{"formula": "CaCuP", "sg": "P63/mmc", "case": "(11-20) surface, 6.0 Å film", "xc": "DFT (PBEsol)", "E_vac − E_CBM [eV]": 3.65}
{"formula": "MoSSe", "case": "two-dimensional structure", "xc": "revTPSS", "remark": "doubtful", "E_vac − E_CBM [eV]": 3.63}
{"formula": "quicklime", "case": "(001) surface, 7.2 Å thick", "xc": "DFT (PBEsol)", "E_vac − E_CBM [eV]": 1.16, "observed": "CaO (Fm-3m): electron affinity 0.8 eV (approximate)"}
{"formula": "TiSiC₂", "sg": "P3m1, no. 156", "case": "(11-20) surface, 9.7 Å thick", "xc": "HSEsol", "E_vac − E_CBM [eV]": 2.98}
{"formula": "akimotoite (MgSiO3)", "sg": "R-3", "case": "(0001) surface, 9.1 Å film", "xc": "DFT (PBE)", "E_vac − E_CBM [eV]": 1.10}
{"formula": "beta-Si3N4", "sg": "P63/m", "case": "(0001) surface, 7.2 Å film", "xc": "DFT (r2SCAN)", "E_vac − E_CBM [eV]": 3.61, "observed": "Si3N4 (amorphous): electron affinity 2.1 eV"}
{"formula": "rock-salt LiCl", "sg": "Fm-3m", "case": "(110) surface, 10.7 Å film", "xc": "PBE+D3(BJ)", "E_vac − E_CBM [eV]": 1.56}
{"formula": "GaIn₃N₄", "sg": "R3m, no. 160", "case": "(11-20) surface, 5.2 Å thick", "xc": "DFT (r2SCAN)", "E_vac − E_CBM [eV]": 4.51}
{"formula": "chalcopyrite copper indium diselenide", "case": "(110) surface, 8.3 Å thick", "xc": "DFT (PBE)", "E_vac − E_CBM [eV]": 4.42, "observed": "CuInSe2 (I-42d): electron affinity 4.58 eV"}
{"formula": "InSbSe₂Te", "case": "Sn_Sb center in a sheet, dopant: Sn, 14.3%", "xc": "HSEsol", "remark": "doubtful: the step to a band edge, which was taken from another method's bands, may not hold here", "E_vac − E_CBM [eV]": 5.52}
{"formula": "SnHfS₄", "sg": "C2/m, no. 12", "case": "two-dimensional structure, thickness of 2 layers", "xc": "DFT-LDA", "remark": "doubtful: the k-points may have missed a band edge, or a crossing of bands", "E_vac − E_CBM [eV]": 6.57}
{"formula": "titanium dioxide-B", "case": "(100) surface, 17.6 Å thick", "xc": "rev-vdW-DF2", "E_vac − E_CBM [eV]": 5.01, "observed": "TiO2 (phase not stated): electron affinity 4.1 eV (from conduction band minimum versus vacuum)"}
{"formula": "Hf3ZrSe6S2", "case": "sheet", "xc": "DFT (r2SCAN)", "E_vac − E_CBM [eV]": 5.08}
{"formula": "Al₂Ga₂GeO₈", "sg": "C2/m, no. 12", "case": "(001) surface, 7.6 Å thick", "xc": "WC", "E_vac − E_CBM [eV]": 5.54}
{"formula": "GeSiO₄", "sg": "I4₁md, no. 109", "case": "(110) surface, 4.3 Å thick", "xc": "DFT (PBE)", "E_vac − E_CBM [eV]": 5.52}
{"formula": "TaSi3C4", "sg": "P3m1", "case": "(11-20) surface, 6.3 Å film", "xc": "DFT (PBEsol)", "E_vac − E_CBM [eV]": 4.12}
{"formula": "ZnCdSeTe", "sg": "R3m, no. 160", "case": "(11-20) surface, 4.3 Å thick", "xc": "HSE06@PBE", "E_vac − E_CBM [eV]": 3.24}
{"formula": "InAl2N3", "sg": "P3m1", "case": "(11-20) surface, 9.8 Å film", "xc": "DFT (r2SCAN)", "E_vac − E_CBM [eV]": 3.80}
{"formula": "BAl₂P₂As", "sg": "Imm2, no. 44", "case": "(100) surface, 3.7 Å thick", "xc": "PBE0@PBE", "E_vac − E_CBM [eV]": 3.17}
{"formula": "In₅P₄Sb", "sg": "I-4m2, no. 119", "case": "(100) surface, 6.4 Å thick", "xc": "optB88-vdW", "E_vac − E_CBM [eV]": 4.72}
{"formula": "NaLiH4N2", "sg": "Fdd2", "case": "(010) surface, 10.5 Å film", "xc": "DFT (PBE)", "E_vac − E_CBM [eV]": 1.51}
{"formula": "RbO₃Br", "sg": "R3m, no. 160", "case": "(11-20) surface, 6.1 Å thick", "xc": "PBE0@PBE", "E_vac − E_CBM [eV]": 1.24}
{"formula": "tantala", "sg": "Cmmm, no. 65", "case": "(010) surface, 19.7 Å thick", "xc": "DFT (r2SCAN)", "E_vac − E_CBM [eV]": 4.48, "observed": "Ta2O5 (phase not stated): electron affinity 3.3 eV"}
{"formula": "matlockite-type bismuth oxide iodide", "case": "two-dimensional structure, 1L", "xc": "r²SCAN+D3(BJ)", "E_vac − E_CBM [eV]": 4.64}
{"formula": "Al2NP", "sg": "P3m1", "case": "(11-20) surface, 7.0 Å film", "xc": "PBE+D3(BJ)", "E_vac − E_CBM [eV]": 3.73}
{"formula": "β-indium monoselenide", "case": "two-dimensional structure, thickness of 2 layers", "xc": "PBE+D3(BJ)", "E_vac − E_CBM [eV]": 4.63, "observed": "InSe (layered, R3m): electron affinity 4.45 eV (few layers)"}
{"formula": "rubidium hexafluoroantimonate", "sg": "R-3, no. 148", "case": "(11-20) surface, 15.5 Å thick", "xc": "r²SCAN+D3(BJ)-ATM", "E_vac − E_CBM [eV]": 3.95}
{"formula": "BiSbTe3", "sg": "R3m", "case": "sheet, 2 layers", "xc": "HSE06@PBE", "remark": "doubtful", "E_vac − E_CBM [eV]": 4.23}
{"formula": "BiSbSeTe₂", "sg": "R3m, no. 160", "case": "two-dimensional structure, thickness of 2 layers", "xc": "PBEsol+D3", "remark": "doubtful", "E_vac − E_CBM [eV]": 4.69}
{"formula": "wurtzite silicon carbide", "case": "(11-20) surface, 6.2 Å film with H-terminated surfaces", "xc": "DFT (PBEsol)", "E_vac − E_CBM [eV]": 1.99}
{"formula": "magnesium germanium nitride", "sg": "R3m, no. 160", "case": "(11-20) surface, 8.0 Å thick", "xc": "DFT (r2SCAN)", "E_vac − E_CBM [eV]": 4.10}
{"formula": "corundum-type indium(III) oxide", "sg": "R-3c, no. 167", "case": "(0001) surface, 9.7 Å thick", "xc": "HSE06@PBE", "E_vac − E_CBM [eV]": 4.90, "observed": "In2O3 (Ia-3): electron affinity 4.45 eV"}